Task: estimate the DFT (PBEsol) result for CdCuO2 (I-42d, No. 122).
Answer: lowest ω_opt(Γ) (< 0 if imaginary) 67.67 cm^-1

Task: estimate the SCAN+rVV10 result for Hf2SnS4Se2 (P-3m1, No. 164) (sheared by +1.8% between the [0001] and [1-100] axes).
Answer: strain energy per atom 0.133 meV atom⁻¹ and shear stress component 0.114 GPa

Task: estimate the PET-OMAD-S (machine-learned potential) result for Nb10SnPb (C2/m, No. 12).
Answer: lowest ω_opt(Γ) (< 0 if imaginary) 67.32 cm^-1

Q: What does DFT (r2SCAN) give for rutile stannic oxide ((100) in-plane biaxial strain of +2%) (remark: without LO-TO splitting)?
A: The ω_max(Γ) is 747 cm^-1.
When unstrained SnO2 (rutile, P42/mnm) is measured, the highest zone-centre phonon is 779.2 cm⁻¹ (powder, Raman).

Q: What does EAM (force field) give for ordered W0.5Mo1.5Ta (Cmm2, No. 35)?
A: The mean atomic volume is 16.4 A^3/atom.

Q: What does DFT (PBEsol) give for BaBiO2Cl (I4mm, No. 107)?
A: The theoretical smallest valence-to-conduction band gap at the same k-point is 2.367 eV.
In experiments on BaBiO2Cl (Cmcm), the band gap is 3.71 eV (powder, UV-vis diffuse reflectance).

Task: estimate the DFT (PBEsol) result for Rh2NiInB (P4/mmm).
Answer: formation energy from the elements -0.38 eV per atom

Q: What does DFT (r2SCAN) give for InGa2 (I41/amd, No. 141)?
A: The DOS near E_F (about ±0.4 eV) is 0.412 states/eV per atom.

Task: estimate the AM05 result for Ti4C2SnP (P-6m2, No. 187).
Answer: DOS near E_F (about ±0.2 eV) 0.338 states/eV per atom

Q: What does DFT (PBEsol) give for Ag2CdGeTe2Se2 (C2) (remark: without LO-TO splitting)?
A: The ω_max(Γ) is 248 cm^-1.

Task: estimate the PET-MAD-S 1.6 (machine-learned potential) result for wurtzite MgTe (P63mc) (-1% uniaxial strain along [11-20]) (remark: without LO-TO splitting).
Answer: ω_max(Γ) 279 cm^-1

Task: estimate the DFT-LDA result for calcium iron hydride (Fm-3m, No. 225).
Answer: effective mass of electrons 0.95 m_0

Task: estimate the DFT (r2SCAN) result for LaPt4Pd (P-6m2, No. 187).
Answer: mean atomic volume 18.6 A^3/atom

Q: What does hybrid DFT (HSE06) give for SrCO3 (R3m) (-1.5% uniaxial strain along [0001])?
A: The theoretical smallest valence-to-conduction band gap at the same k-point is 6.547 eV, the strain energy per atom is 0.622 meV atom⁻¹ and the uniaxial stress (tension positive) is -0.700 GPa.

Task: estimate the PET-OMat-S (machine-learned potential) result for In2Ga2PSbAsN (Pm, No. 6).
Answer: formation energy from the elements -0.06 eV per atom

Task: estimate the DFT (PBEsol) result for GeSi2C3 (P3m1).
Answer: formation energy from the elements -0.04 eV per atom

Task: estimate the SevenNet-0 (machine-learned potential) result for Ba2Mg2As2O (I4/mmm) (remark: doubtful: it relaxed to a cell whose proportions differ from the given one's by over 8%).
Answer: polycrystalline shear modulus in the Voigt-Reuss-Hill approximation 27.61 GPa, E_Hill 72.49 GPa, stiffness matrix element C11 87.30 GPa, stiffness matrix element C12 57.10 GPa, stiffness matrix element C13 44.62 GPa and stiffness matrix element C33 114.6 GPa

Task: estimate the DFT (r2SCAN) result for Ca2SnPb3Te6 (C2, No. 5).
Answer: hole conductivity effective mass (directional harmonic mean) 0.156 m_0 and mixing energy relative to CaPb2Te3 and CaSn2Te3 in the Immm structure 1.247 meV atom⁻¹

Task: estimate the DFT (r2SCAN) result for BaMg (P4/mmm).
Answer: mean atomic volume 41.9 A^3/atom

Q: What does hybrid DFT (HSE06) give for Co2FeSn (P4/mmm, No. 123)?
A: The polycrystalline transverse sound velocity is 3.150 km/s and the θ_D from elastic constants is 435.3 K.

Task: estimate the DFT (PBEsol) result for Ga4NAs2P (R3m).
Answer: formation energy from the elements -0.18 eV per atom

Task: estimate the HLE16 result for Ca4Al3GaAs4O4 (P1).
Answer: direction-averaged optical dielectric constant 5.653 and directionally averaged long-wavelength refractive index 2.377

Q: What does DFT (PBEsol) give for titanium aluminide (Pmma, No. 51)?
A: The DOS near E_F (about ±0.4 eV) is 0.950 states/eV per atom, the isotropically averaged Drude plasma energy is 3.698 eV and the ⟨ρλ⟩ (orientational average) is 11.59 10⁻¹⁶ Ω m².

Q: What does PET-OMAD-S (machine-learned potential) give for Cd7S2Se3Te2 (R3m, No. 160)?
A: The formation energy from the elements is -0.50 eV per atom.

Q: What does PET-OMat-S (machine-learned potential) give for NiPtGe (F-43m, No. 216)?
A: The polycrystalline shear modulus in the Voigt-Reuss-Hill approximation is 12.54 GPa, the E_Hill is 36.65 GPa, the stiffness matrix element C11 is 156.9 GPa, the stiffness matrix element C12 is 155.7 GPa, the stiffness matrix element C44 is 39.04 GPa and the polycrystalline Poisson's ratio ν (Hill average) is 0.461.

Task: estimate the PET-OMat-S (machine-learned potential) result for Tl2YbCl4 (I4/mmm, No. 139) (constrained to the Cs2YbCl4 lattice) (remark: without LO-TO splitting).
Answer: ω_max(Γ) 257 cm^-1

Task: estimate the Stillinger-Weber (force field) result for Cd2Zn4SeS5 (P1, No. 1).
Answer: polycrystalline transverse sound velocity 2.676 km/s and θ_D from elastic constants 317.9 K

Task: estimate the hybrid DFT (HSE06) result for ordered In0.2Al0.8P0.4Sb0.6 (Cm, No. 8).
Answer: ρ 4.108 g/cm³, average distance from each atom to its closest neighbor 2.512 Å, a-axis length 13.87 Å, b-axis length 4.208 Å, c-axis lattice parameter 10.33 Å and cell angle beta (conventional cell) 119.4 deg

Q: What does SCAN give for Ni7Cu (Fm-3m, No. 225)?
A: The net spin moment is 0.57 μB per atom.

Task: estimate the PET-OMAD-S (machine-learned potential) result for YTaAs (I4/mmm, No. 139) ((001) in-plane biaxial strain of +0.75%).
Answer: strain energy per atom 1.614 meV atom⁻¹ and mean in-plane normal stress in the tension-positive convention 1.683 GPa

Q: What does DFT (PBEsol) give for potassium tetrathiophosphate (I-43m, No. 217)?
A: The formation energy from the elements is -0.99 eV per atom.

Task: estimate the DFT (PBEsol) result for tiemannite (mercuric selenide).
Answer: isotropic average of the lattice thermal conductivity tensor at 300 K 1.380 W m⁻¹ K⁻¹ and average lattice thermal conductivity of the isotopically pure crystal at 300 K 1.384 W m⁻¹ K⁻¹
As measured, it has a thermal conductivity of 0.01 W/(cm K) (300 K, lattice part).